Crystal; Space group; System; Functional; Heat of formation [eV per atom]; lab value
Hf3TiNi2; Fd-3m; -; DFT (r2SCAN); -0.3; -
sodium lanthanum sulfide (NaLaS₂); P2₁/c; -; DFT (r2SCAN); -2.0; -
K₂LiNi₃O₈; Pm; -; r2SCAN+U; -1.1; -
PtTe; P3̄m1; -; r2SCAN+rVV10; -0.3; -
YOs4B4; P42/nmc; -; DFT (r2SCAN); -0.3; -
LiScS₂; R3̄m; -; DFT (PBE); -1.8; -
Cs₂MgBrCl₃; Pnma; -; DFT (r2SCAN); -2.2; -
PH₄Cl₃; Cm; without spin polarization; r2SCAN+D4; -0.5; -
LiMoF₄; Pbcn; -; r2SCAN+U; -2.9; -
ilmenite-type MgIrO₃; -; -; r2SCAN+rVV10; -1.7; -
Ti₄W₃Os₅Si₆; C2; -; DFT (PBE); -0.5; -
W2ReB6; Cmcm; no spin; DFT (PBE); -0.4; -
Li₃Fe₅O₉; P2₁; -; DFT (r2SCAN); -1.8; -
RbFeF3; P4/mmm; -; r2SCAN+rVV10; -2.7; -
Fe₄Co₂BP₂; Amm2; -; DFT (r2SCAN); -0.3; -
VMoB₄; P6/mmm; -; DFT (r2SCAN); -0.5; -
L10 FePt; P4/mmm; -; DFT (r2SCAN); -0.3; formation enthalpy -0.238 eV per atom (give or take 0.02)
HoVRu₄Ge₂; I4₁/amd; without spin polarization; DFT (PBE); -0.4; -
Sc2ZnSi2; P4/mbm; -; DFT (PBE); -0.7; -
Cs₂TlNiO₄; P1̄; -; r2SCAN+U; -1.1; -
LaZnNS; R3m; -; hybrid DFT (HSE06); -1.3; -
Tl₂PdI₄Cl₂; Pc; -; r2SCAN+rVV10; -0.6; -
cubic RbCdF3; Pm-3m; -; DFT (r2SCAN); -2.7; -
EuTaO₂N; P4/mbm; -; DFT (r2SCAN); -2.6; -
PaPtGa; P6̄2m; -; DFT (PBEsol); -0.8; -
Tl2Hg3Se4; C2/c; -; DFT (r2SCAN); -0.3; -
Sr₂PtZnAs₂; Pmmn; -; DFT (PBE); -0.9; -
CsTlCd2Cl6; P21/m; no spin; DFT (r2SCAN); -1.5; -
Li₂AgPb; F4̄3m; -; DFT (r2SCAN); -0.3; -
MnTi₂Cl₆; P3̄m1; -; r2SCAN+U+rVV10; -1.8; -
manganese pyroarsenate (Mn₂As₂O₇); P3̄1m; -; r2SCAN+U; -1.7; -
RbAuHfTe₃; P2₁/m; -; r2SCAN+rVV10; -0.9; -